Computed values

[HSEsol] BiMgCs in P4/nmm: theoretical band gap = 1.1 eV
[hybrid DFT (HSE06)] layered MnLi2O3: theoretical band gap = 4.1 eV [observed: band gap 2.17 eV (powder, diffuse reflectance)]
[DFT (r2SCAN)] Hf3W3In2 in P4/mmm: theoretical band gap = 0.0 eV
[DFT (PBEsol)] rocksalt LaTe in Fm-3m: theoretical band gap = 0.0 eV [observed: band gap 0 eV (NaCl type, a metal, no gap)]
[hybrid DFT (HSE06)] NbAg2CsO4 in I-42m: theoretical band gap = 2.9 eV
[GW (G0W0 from HSE06)] Ru2TaIn in Fm-3m, start: HSE06: theoretical band gap = 0.1 eV
[DFT (r2SCAN)] CrScS3 in R3c: theoretical band gap = 1.0 eV
[hybrid DFT (HSE06)] Ba3RhC3N3 in P6_3/m: theoretical band gap = 1.0 eV
[HSEsol] Rb2P2S6 in Immm: theoretical band gap = 2.8 eV
[r2SCAN+rVV10] LuSCl in P2_1/c: theoretical band gap = 3.0 eV
[hybrid DFT (HSE06)] colquiriite-type AlSrLiF6: theoretical band gap = 9.8 eV [observed: optical gap 10.4 eV (optical absorption edge)]
[DFT (r2SCAN)] AuRbS in Cmcm: theoretical band gap = 2.3 eV